## orthorhombic VGeO₄ (Cmmm)
HSE results
magnetization M: 0.17 μ_B/atom

## hexagonal U-Ir-Al compound UIrAl (P-62m)
HSE results
magnetization M: 0.72 μ_B/atom
measured: net moment = 0.32 μB/atom (at a low temperature, by magnetisation measurements, on a single crystal)

## cubic Sr₂VGeO₆ (Fm-3m)
HSE results
magnetization M: 0.10 μ_B/atom

## tetragonal Mn-Ir-Cu-Al compound MnIr₄CuAl₂ (P4/mmm), on the lattice of MnIr4CuGa2
GGA-PBEsol results
remark: doubtful
magnetization M: 0.00 μ_B/atom

## ScMn2Ga4 (I4/mmm)
r2SCAN+SOC results
magnetization M: 0.81 μ_B/atom

## monoclinic C₂CuN₂Se₂ (C2/m)
rVV10 results
magnetization M: 0.05 μ_B/atom

## tetragonal Zr-Ta-Fe compound ZrTa₂Fe₃ (P4/mmm), spins ferromagnetic
r²SCAN results
magnetization M: 0.37 μ_B/atom

## Fe7Sn7F34 (C2/m), on the lattice of Fe7Pb7F34
GGA-PBEsol results
magnetization M: 0.71 μ_B/atom

## Pt2FePd (Imm2)
HSEsol results
magnetization M: 1.12 μ_B/atom

## GdVO3 (Pm-3m), on the lattice of PrVO3
GGA-PBEsol results
remark: doubtful
magnetization M: 1.27 μ_B/atom

## trigonal manganese palladium platinum oxide MnPdPtO₆ (P-31c), spins ferromagnetic
r2SCAN+rVV10 results
magnetization M: 0.33 μ_B/atom

## trigonal manganese bismuth oxide MnBi₂O₆ (P-31m), on the lattice of MgBi2O6
r2SCAN+rVV10 results
magnetization M: 0.33 μ_B/atom

## monoclinic lithium iron chromium oxide Li₅Fe₂Cr₅O₁₂ (C2)
PBE+U results
magnetization M: 0.04 μ_B/atom

## TaFePt2 (I4/mmm), spins parallel
WC results
magnetization M: 0.58 μ_B/atom

## rhombohedral lead rhodium fluoride PbRhF₆ (R-3), on the lattice of SnRhF6
DFT-LDA results
magnetization M: 0.10 μ_B/atom

## monoclinic manganese ruthenium bromide MnRuBr₆ (C2/m), -2.4% biaxial strain in the (010) plane
HSEsol results
magnetization M: 0.87 μ_B/atom

## orthorhombic Cs₂Co₂Si₂O₇ (Pnn2)
PBE+U results
magnetization M: 0.00 μ_B/atom

## BaBe2NiB2O6F2 (P-3)
PBEsol+SOC results
magnetization M: 0.14 μ_B/atom

## Ni5In (Cmmm), spins ferromagnetic
WC results
magnetization M: 0.21 μ_B/atom

## orthorhombic Sr₂NiTeO₆ (Immm), spins up-up-down
BEEF-vdW results
magnetization M: 0.07 μ_B/atom

## CeWO4 (C2/c)
GGA-PBEsol results
magnetization M: 0.16 μ_B/atom

## trigonal Co-Cu-Sn compound Co₂Cu₇Sn₃ (P3m1)
GGA-PBEsol results
magnetization M: 0.10 μ_B/atom

## tetragonal Pt-Co-Sn compound Pt₅Co₂Sn (I4/mmm), on the lattice of Ni5Co2Sn
MS-B86bl results
magnetization M: 0.50 μ_B/atom

## tetragonal Ce₂Se₂BrCl (P-4m2), +1% uniaxial strain along [001]
r²SCAN results
magnetization M: 0.33 μ_B/atom

## orthorhombic Cr-Fe-Ir compound CrFeIr₂ (Pmmm), +2% biaxial strain in the (001) plane
r²SCAN results
magnetization M: 1.48 μ_B/atom

## tetragonal GdSBr (P4/nmm)
r²SCAN results
magnetization M: 2.33 μ_B/atom

## tetragonal Fe₃GeO₄ (I-42m), at 6 GPa
HSE results
remark: not the ground state
magnetization M: 1.50 μ_B/atom

## rhombohedral manganese palladium nickel antimonide Mn₂PdNiSb₂ (R3m)
GGA-PBEsol results
magnetization M: 1.33 μ_B/atom

## Rb2MnF6 (P63mc), spins ferromagnetic
HSE results
magnetization M: 0.33 μ_B/atom

## tetragonal Fe-Co-Pd compound Fe₃Co₃Pd₂ (P4mm), at 3 GPa
GGA-PBEsol results
magnetization M: 1.74 μ_B/atom

## tetragonal Ti-Nb-Co-Ag compound TiNbCo₄Ag₂ (P-4m2)
DFT-LDA results
magnetization M: 0.05 μ_B/atom

## cubic Ta-V-Mn-Co compound Ta₃VMn₄Co₈ (Pm-3m), +1% biaxial strain in the (111) plane
GGA-PBEsol results
magnetization M: 1.44 μ_B/atom